We ran r2SCAN on Cs$_4$AgCl$_3$ (space group #221) and found that its volume is 45.5 Å³ per atom.

We ran PBEsol on Ti$_3$Pt$_2$AuO (space group #227) and found that its net moment is 0.00 μB per atom.

We ran r2SCAN+rVV10 on TaZn3 (space group Pm-3m) and found that its volume is 14.5 Å³ per atom.

When Hf$_2$CCl$_2$ (space group #164) is calculated with r2SCAN, the shear modulus is 24 GPa and the Young's modulus is 61 GPa.

We ran r2SCAN on SrCaNi$_2$H$_6$ (space group #123) and found that its energy of formation is -0.49 eV per atom.

When LuMgHgAuS$_4$ (space group #10) is calculated with HSEsol, the net moment is 0.00 μB per atom.

We ran r2SCAN on ZrRu$_3$C (space group #221) and found that its energy of formation is -0.37 eV per atom.

We ran HSE06 on V$_2$O$_5$ (space group #62) and found that its computed band gap is 3.56 eV. Experimentally, V2O5 (orthorhombic alpha-V2O5, Pmmn) has an optical gap of 2.47 eV (powder, UV-Vis absorption).